ScCuCl4 (space group No. 82), with the lattice vectors of CuInCl4 by DSH => calculated bandgap energy 6.50 eV
Ga2PtSr (space group No. 166) by r2SCAN+SOC => calculated bandgap energy 0.00 eV
SbSeBr (space group P21/m) by vdW-DF3-opt2 => calculated bandgap energy 0.76 eV [experiment: SbSeBr (Pnma): band gap = 1.92 eV (single crystal, photoconductivity spectrum)]
Ga2Al2Bi3Sb (space group C2) by TPSSh (remark: doubtful: the k-mesh, or the interpolation on it, may be too coarse) => calculated bandgap energy 0.18 eV
SnGe4SiN8 (space group No. 160) by GW (G0W0@r2SCAN) => calculated bandgap energy 2.74 eV
Bi2YO4Br (space group No. 123) by rMS-RPBEl => calculated bandgap energy 1.53 eV
Ag3AuLa2 (space group No. 25), at 4 gigapascals by HSE06 hybrid DFT => calculated bandgap energy 0.00 eV
NaO (space group P63/mmc), at 1.5 GPa by HSE06 hybrid DFT => calculated bandgap energy 4.00 eV
Cs2BrIF2 (space group I4mm) by HSE06 hybrid DFT => calculated bandgap energy 3.31 eV
Al2PAs (space group No. 156), at 0.5 gigapascals by r2SCAN meta-GGA => calculated bandgap energy 2.07 eV
Al4PdRu3 (space group No. 47) by TM => calculated bandgap energy 0.00 eV
Mg2NaCsAsP (space group No. 44) by SCAN+rVV10 => calculated bandgap energy 1.32 eV
GaAgCsFrCl6 (space group No. 216), with the lattice vectors of FrCsAgInCl6 by HSE06 hybrid DFT => calculated bandgap energy 2.55 eV
AlMoTi2N2 (space group No. 44), at 16 gigapascals by HISS => calculated bandgap energy 0.00 eV
AlGa5N6 (space group No. 156) by DD-RSH-CAM => calculated bandgap energy 3.86 eV
RuNa2Br6 (space group No. 225) by DFT (PBEsol) => calculated bandgap energy 0.00 eV
SnPb2CaTe4 (space group No. 10) by HSE06 hybrid DFT => calculated bandgap energy 0.89 eV
Hf3Si (space group No. 221) by HSEsol => calculated bandgap energy 0.00 eV
SiSn (space group No. 187), at 2 gigapascals by HSE06 hybrid DFT => calculated bandgap energy 0.75 eV
TaScP2 (space group No. 123), with the lattice vectors of ScZrP2 by r2SCAN meta-GGA => calculated bandgap energy 0.00 eV
CZTS (space group No. 112) by DD-RSH-CAM => calculated bandgap energy 1.68 eV
fluorite-type lutetium dihydride by HSE06 hybrid DFT => calculated bandgap energy 0.00 eV [experiment: band gap = 0 eV (a metal, no gap)]
AuP2 (space group No. 14) by HSE06 hybrid DFT => calculated bandgap energy 0.55 eV
Au6Pd2Sc3Hf (space group No. 107) by vdW-DF-cx => calculated bandgap energy 0.00 eV